Simulation summary

DFT (r2SCAN) predicts that RbYbO2 [R-3m] has a site-projected magnetic moment of Yb of 0.91 μ_B and a site-projected magnetic moment of O of 0.04 μ_B. r²SCAN+rVV10 gives Tl3AcNp2Te6 [C2/m] a site-projected magnetic moment of Np of 3.85 μ_B. DFT (r2SCAN) gives Sc3Co [Immm] a site-projected magnetic moment of Co of 1.18 μ_B. r²SCAN+U predicts that NaAg2PuCl6 [R-3] has a site-projected magnetic moment of Pu of 4.73 μ_B. r²SCAN+U predicts that Mn2P5O16 [P2/c] has a site-projected magnetic moment of Mn of 3.03 μ_B. r²SCAN+U predicts that Li2NpPuF8 [I-4] has a site-projected magnetic moment of Np of -3.49 μ_B and a site-projected magnetic moment of Pu of 4.46 μ_B. r²SCAN+U gives Rb2PbCoO4 [I-4] a site-projected magnetic moment of Co of 2.48 μ_B and a site-projected magnetic moment of O of 0.05 μ_B. DFT (r2SCAN) gives FePdCu [P2_1/m] a site-projected magnetic moment of Fe of 3.19 μ_B, a site-projected magnetic moment of Pd of 0.24 μ_B and a site-projected magnetic moment of Cu of 0.05 μ_B. DFT (r2SCAN) predicts that Li7NpO6 [R3] has a site-projected magnetic moment of Np of 1.82 μ_B. r²SCAN+rVV10 gives CrHfSe4 [C2/m] a site-projected magnetic moment of Cr of 2.74 μ_B. r²SCAN+U gives NiV3(PO4)6 [P1] a site-projected magnetic moment of Ni of 1.14 μ_B. DFT (r2SCAN) gives Pu3F8 [Pm-3m] a site-projected magnetic moment of Pu of 4.74 μ_B. In the lab, MnO2 (rutile, P42/mnm) shows an ordered moment of 2.34 μB (for Mn, neutron scattering). r²SCAN+U+rVV10 predicts that manganese dioxide (MnO2) [R-3m] has a site-projected magnetic moment of Mn of 2.70 μ_B. r²SCAN+rVV10 gives PaHBrCl [R3m] a site-projected magnetic moment of Pa of 1.16 μ_B and a site-projected magnetic moment of H of 0.03 μ_B. DFT (r2SCAN) predicts that La2Zn [I4/mmm] has a site-projected magnetic moment of La of 0.21 μ_B and a site-projected magnetic moment of Zn of -0.08 μ_B. DFT (r2SCAN) gives Y5Hf [Cmmm] a site-projected magnetic moment of Hf of 0.51 μ_B.